| crystal | symmetry | case | method | formation enthalpy [eV per atom] | experiment |
|---|---|---|---|---|---|
| BaO4Ru | P2_1/c, #14 | - | r2SCAN | -1.81 | - |
| Ge6Pd7Sc4 | Im-3m, #229 | - | r2SCAN | -0.81 | - |
| FeMn2O6Sb | Pc, #7 | - | r2SCAN | -1.74 | - |
| cubic perovskite SrFeO3 | Pm-3m | - | r2SCAN | -2.28 | - |
| paramontroseite VO2 | Pnma | - | HSE06 | -2.54 | VO2 (P21/c): formation enthalpy = -717.6 kJ/mol (298.15 K) |
| O3-CoLiO2 | - | NSP calculation | r2SCAN | -1.75 | CoLiO2 (R-3m): formation enthalpy = -678.1 kJ/mol (powder, 298 K, high-temperature oxide melt drop solution calorimetry) |
| Ba3Bi2O8 | R-3m | - | r²SCAN+rVV10 | -1.98 | - |
| Cs2P4SiZn3 | C222, #21 | - | LAK | -0.52 | - |
| I2S3Tl8 | C2/m, #12 | - | r²SCAN+rVV10 | -0.44 | - |
| Sn5Te6 | R-3m, #166 | - | r²SCAN+rVV10 | -0.27 | - |
| MoO6Y3 | R-3, #148 | - | r²SCAN+U | -3.47 | - |
| C2MgO6Sr | R-3, #148 | - | r2SCAN | -2.33 | - |
| Ge2Ti3 | P4/mbm, #127 | - | r2SCAN | -0.70 | - |
| B6Nb3Ti2 | Cmmm, #65 | - | r2SCAN | -0.93 | - |
| Hf4C3Sb | P63/mmc | - | r2SCAN | -0.96 | - |
| Fe2MgO9P2 | Pnma, #62 | - | r²SCAN+U | -2.33 | - |
| CoGa2Ni | P4/mmm, #123 | - | r2SCAN | -0.28 | - |
| InSrY | Pnma, #62 | - | r2SCAN | -0.45 | - |
| ScTi9N9 | P-1 | - | r2SCAN | -1.90 | - |
| Ba2GaGeN | P2_1/m, #11 | - | r2SCAN | -0.76 | - |
| GeHgK2Te4 | I-42m, #121 | - | r²SCAN+rVV10 | -0.63 | - |
| GaNbO6Sr2 | I4/m, #87 | - | r2SCAN | -2.98 | - |
| BCo | Pnma, #62 | - | r2SCAN | -0.29 | - |
| Fe2Ni | P-3m1, #164 | - | r2SCAN | 0.02 | - |